brownmillerite-type C2A, Ta atom occupying a Ca lattice site (TaCa), 1 in 8 by HSE06 -> unit-cell parameter a 14.21 Å, lattice constant b 5.378 Å, c 5.268 Å, average of the 7 shortest interatomic distances from the doping site 2.313 Å, lattice volume change on a per-atom basis -0.861 %
PdTe2 in P-3m1 by r²SCAN -> unit-cell parameter a 4.070 Å, c 5.222 Å; vs measured: a = 4.037, c = 5.126 Å (Cd(OH)2 type, 293 K, X-ray powder diffraction)
Sr₂IrPt₃Al₄ in C222, no. 21, Fe atom occupying a Pt lattice site (FePt) (4-fold site), 1 in 9 by r²SCAN -> unit-cell parameter a 6.100 Å, lattice constant b 6.142 Å, c 10.37 Å, average of the 4 shortest interatomic distances from the doping site 2.489 Å, lattice volume change on a per-atom basis 0.197 %
Pd₂AgSn in Fm3̄m, no. 225, Ni atom occupying a Pd lattice site (NiPd), 12.5% Ni by r²SCAN -> unit-cell parameter a 6.408 Å, average of the 8 shortest interatomic distances from the doping site 2.726 Å, lattice volume change on a per-atom basis -1.568 %
CdZn₅SSe₅ in P3m1, no. 156, Ga atom occupying a Zn lattice site (GaZn) (site 1 of 5), 1 in 15 by r²SCAN -> unit-cell parameter a 4.037 Å, c 19.95 Å, average of the 4 shortest interatomic distances from the doping site 2.587 Å, lattice volume change on a per-atom basis 1.259 %
MnFePd3Ni3 in P4mm, Ag substituting for Mn, 1 in 4 by PBEsol -> unit-cell parameter a 3.739 Å, c 7.214 Å, average of the 12 shortest interatomic distances from the doping site 2.705 Å, lattice volume change on a per-atom basis 0.810 %
Hf2NbSb in P4/mmm, Ta substituting for Nb, 1 in 8 by r²SCAN -> unit-cell parameter a 3.633 Å, c 6.249 Å, average of the 10 shortest interatomic distances from the doping site 3.020 Å, lattice volume change on a per-atom basis -0.075 %
L10 AuCu in P4/mmm, Si substituting for Cu, 1 in 16 by r²SCAN -> unit-cell parameter a 2.900 Å, c 3.469 Å, average of the 12 shortest interatomic distances from the doping site 2.763 Å, lattice volume change on a per-atom basis 0.415 %
Mg₄AgIn₅ in P4/mmm, no. 123 by r²SCAN -> unit-cell parameter a 3.206 Å, c 21.56 Å, mass per unit volume 5.838 g cm⁻³, average nearest-neighbor distance 3.112 Å, shortest interatomic contact 3.027 Å
Ba₂ScP₂ in C2/c, no. 15, C atom occupying a P lattice site (CP), 1 in 12 by r²SCAN -> unit-cell parameter a 9.661 Å, lattice constant b 12.90 Å, c 6.558 Å, average of the 2 shortest interatomic distances from the doping site 2.157 Å, lattice volume change on a per-atom basis -1.941 %
Sb₄Te₃ in R3̄m, no. 166, P atom occupying a Te lattice site (PTe) (3-fold site), 1 in 12 by r²SCAN -> unit-cell parameter a 4.267 Å, average of the 3 shortest interatomic distances from the doping site 2.647 Å, lattice volume change on a per-atom basis -2.427 %
Ti₃Cu₄Al₂ in P3̄m1, no. 164 by r²SCAN -> unit-cell parameter a 4.262 Å, c 7.958 Å
LaIr₂GeP in P4/nmm, no. 129 by r²SCAN -> unit-cell parameter a 4.177 Å, c 10.12 Å
TiNiSi-type LaPdSn, Ba atom occupying a La lattice site (BaLa), 1 in 8 by r²SCAN -> unit-cell parameter a 7.786 Å, lattice constant b 4.813 Å, c 7.972 Å, average of the 16 shortest interatomic distances from the doping site 3.599 Å, lattice volume change on a per-atom basis 1.318 %
W2Ir3Zn in P4/mmm, Ga substituting for Zn, 1 in 4 by r²SCAN -> unit-cell parameter a 2.799 Å, c 11.09 Å, average of the 12 shortest interatomic distances from the doping site 2.704 Å, lattice volume change on a per-atom basis 0.073 %
La₂Rh₂Pd₄B in P4/mmm, no. 123, In atom occupying a Pd lattice site (InPd) (13-fold site), 1 in 16 by r²SCAN -> unit-cell parameter a 4.309 Å, c 8.311 Å, average distance from the dopant site to its nearest neighbor 2.617 Å, lattice volume change on a per-atom basis 1.280 %
ZrMo₃S₅Te₃ in P3m1, no. 156, P atom occupying a S lattice site (PS) (site 4 of 5), 1 in 20 by r²SCAN+D3(BJ) -> unit-cell parameter a 3.357 Å, c 26.11 Å, average of the 3 shortest interatomic distances from the doping site 2.481 Å, lattice volume change on a per-atom basis 0.298 %
Au₂Cu in I4/mmm, no. 139, Cd atom occupying an Au lattice site (CdAu), 1 in 18 by r²SCAN (remark: doubtful: the k-mesh, or the interpolation on it, may be too coarse) -> unit-cell parameter a 2.945 Å, c 10.79 Å
Rb2Sb2Al2O7 in P-3m1 by HSE06 -> unit-cell parameter a 5.693 Å, c 8.507 Å
α-plumbic oxide by r²SCAN -> unit-cell parameter a 5.057 Å, lattice constant b 5.957 Å, c 5.489 Å, mass per unit volume 9.609 g cm⁻³, average nearest-neighbor distance 2.140 Å, average distance between Pb and its 6 nearest neighbours 2.187 Å; vs measured: a = 4.948, b = 5.951, c = 5.497 Å (diffraction, on the paper's own axes), density 9530 kg/m³ (α)
Rh₂PtNiAl₄ in R3̄m, no. 166 by r²SCAN -> unit-cell parameter a 4.208 Å, c 20.65 Å
orthorhombic barium silicide by HSE06 -> unit-cell parameter a 9.025 Å, lattice constant b 6.724 Å, c 11.54 Å; vs measured: a = 8.92, b = 6.75, c = 11.57 Å (diffraction, on the paper's own axes)
In₂AlP₃ in C222₁, no. 20 by r²SCAN -> unit-cell parameter a 5.765 Å, lattice constant b 17.24 Å, c 5.755 Å
Pt2Si in P31m, Sn substituting for Pt (11-fold site), 1 in 18 by PBEsol -> unit-cell parameter a 6.495 Å, c 3.642 Å, lattice volume change on a per-atom basis 2.483 %